First-principles data

EuK2Se5Si (P21/c) was studied in r²SCAN+rVV10, where its E_form equals -1.3 eV per atom.

Within DFT (LDA), D022 Al3V (I4/mmm) is found to have a cell parameter a of 3.702 Å and a lattice constant c of 8.178 Å. Experiment gives Al3V (I4/mmm) a = 3.78, c = 8.321 Å (D022).

jalpaite Ag3CuS2 was studied in DFT-r2SCAN, where its calculated band-gap energy equals 0.5 eV. In experiments on Ag3CuS2 (I41/amd), the optical gap is 1.05 eV (at room temperature, by diffuse reflectance, on a powder).

Within DFT (LDA), As2O5 (P212121) is found to have a calculated smallest direct gap of 2.10 eV.

Within PBE+D3, Au2K2S4Sn (P-1) is found to have an E_form of -0.7 eV per atom.

B4Nd (P4/mbm) was studied in DFT-PBE, where its mean atomic volume equals 11 Å^3/atom. When B4Nd (P4/mbm) is measured, the volume is 10.56 Å³/atom (diffraction).

Within MS2, B1 FRb is found to have a C33 of 60.2 GPa, a C44 of 10.5 GPa and a C66 of 10.5 GPa. Experiment gives it a C44 of 9.25 GPa (rocksalt).

Within r²SCAN, corrected for spin-orbit coupling, Bi2O6Sr (P-31m) is found to have an E_form of -1.4 eV per atom.

Within AM05, lacunar spinel AlS8V4 (F-43m) is found to have a mean atomic volume of 17 Å^3/atom.

Within DFT-PBEsol, chalcopyrite AgAlS2 (I-42d) is found to have an E_form of -0.8 eV per atom.

Within r²SCAN+D3, Ni (Fm-3m) is found to have a net magnetic moment μ of 0.7 μ_B/atom. Experimentally, it has a saturation moment per atom of 0.606 μB (extrapolated to 0 K).

Within vdW-DF2, chalcopyrite CuInS2 (I-42d) (remark: without LO-TO splitting) is found to have a highest phonon wavenumber at q = 0 (without LO–TO splitting) of 273 cm⁻¹. When it is measured, the highest zone-centre phonon is 328 cm⁻¹ (infrared spectroscopy).